Calculations on Si₂C₃ (I4̄m2, tetragonal) (-1.2% uniaxial strain along [001]) with CHGNet 0.3.0 (machine-learned potential) yield a V/N of 9.5 A^3/atom.
With PBEsol, we obtain for TiPbCSn (Pmm2, orthorhombic) a V/N of 21.1 A^3/atom.
Calculations on Ga₄N₃As (P3m1, trigonal) with PET-OMat-S (machine-learned potential) yield a V/N of 14.2 A^3/atom.
Calculations on Ba2Zr7O16 (R-3) with MACE-MPA-0 (machine-learned potential) yield a V/N of 13.6 A^3/atom.
Calculations on Hf₅NbN₆ (C2/m, monoclinic) with MACE-MPA-0 (machine-learned potential) yield a V/N of 11.6 A^3/atom.
Calculations on KLaRu2O6 (P4/mmm) with MACE-MPA-0 (machine-learned potential) yield a V/N of 12.8 A^3/atom.
With r2SCAN, we obtain for α-copper indium diselenide a V/N of 24.6 A^3/atom. When it is measured, the volume is 24.29 Å³/atom (diffraction).
Calculations on AuSbSn₂ (P3̄m1, trigonal) with PBE yield a V/N of 27.3 A^3/atom.
Calculations on CSi₂O₆ (C222, orthorhombic) with PBEsol yield a V/N of 11.7 A^3/atom.
With PBEsol, we obtain for NaZn₂BO₃F₂ (R3̄c, rhombohedral) (at 5 GPa) a V/N of 11.3 A^3/atom.
Calculations on Chevrel-phase LiMo6Se8 (R-3) with PET-MAD-S 1.6 (machine-learned potential) yield a V/N of 20.9 A^3/atom.
With LDA, we obtain for Ge3N4 (I-43d) a V/N of 11.1 A^3/atom.